Simulation summary

Compound & Space group & System & experiment & Theory & Remark & Magnetic moment [μB per atom] \\
\hline
LuCr$_3$B$_4$O$_{12}$ & R32 & - & - & PBE+U & - & 0.45 \\
Zr$_2$VRu$_3$Si$_3$ & Amm2 & - & - & optB88-vdW & - & 0.10 \\
Ti7Cr2Ni9 & P-3 & - & - & PBE & - & 0.25 \\
Mg$_2$Cu$_3$O$_5$ & I$\bar{4}$m2 & - & - & TPSS & - & 0.15 \\
La$_2$MnTiS$_6$ & Fm$\bar{3}$m & - & - & PBE & - & 0.33 \\
MnNi$_3$Al$_2$ & P4/mmm & uniaxial strain ε = -0.75% along [100] & - & PBEsol & - & 0.70 \\
TaCrMoC3 & P3m1 & +2% biaxial strain in the (0001) plane, other dimensions held & - & PBE & - & 0.29 \\
ScVSe2Te2 & P-6m2 & +1% biaxial strain in the (0001) plane & - & PBE+D3(BJ) & - & 0.15 \\
Mn$_2$AsCl & P4mm & +2.4% isotropic strain within the (001) plane & - & rev-vdW-DF2 & - & 0.00 \\
Na$_2$Cr$_3$GaO$_8$ & C2/c & - & - & r2SCAN & - & 0.50 \\
Fe7Co4Mn3 & P4/mmm & - & - & WC & - & 2.01 \\
NiSnNb$_2$O$_8$ & C2/m & -1% isotropic strain within the (001) plane & - & PBE & - & 0.17 \\
Fe3Co10Pt & P3m1 & -2% biaxial strain in the (0001) plane & - & PBEsol & - & 1.61 \\
Bi$_2$RuFeO$_6$ & R3 & +2% isotropic strain within the (0001) plane & - & PBEsol & - & 0.38 \\
Fe & Im$\bar{3}$m & - & saturation moment per atom 2.22 μB (magnetization) & PBEsol & - & 2.01 \\
HfZrVTe$_6$ & P3m1 & uniaxial strain ε = +3% along [1$\bar{1}$00] & - & PBE+D3(BJ) & - & 0.14 \\
FeS & P4/nmm & - & - & PBE & not the ground state & 0.67 \\
λ-MnO$_2$ & - & - & - & LDA+U & - & 1.00 \\
CoCu3 & P63/mmc & - & - & SCAN & - & 0.42 \\
Mo$_2$Co$_2$Ni & I4/mmm & - & - & LDA & - & 0.47 \\
Ta$_4$Co$_7$Ni & C2/m & - & - & LDA & - & 0.00 \\
BaLaFeTiO$_6$ & F$\bar{4}$3m & - & - & SCAN & doubtful: the run may have ended in a false, metastable or unconverged electronic or spin state & 0.20 \\
VNiP & F$\bar{4}$3m & - & - & PBE & - & 0.59 \\
Mn$_3$Ge & Pm$\bar{3}$m & - & Mn3Ge (D0_22, I4/mmm): saturation moment per atom 0.23 μB (298 K, composition Mn3.4Ge) & PBE+rVV10L & doubtful & 1.27 \\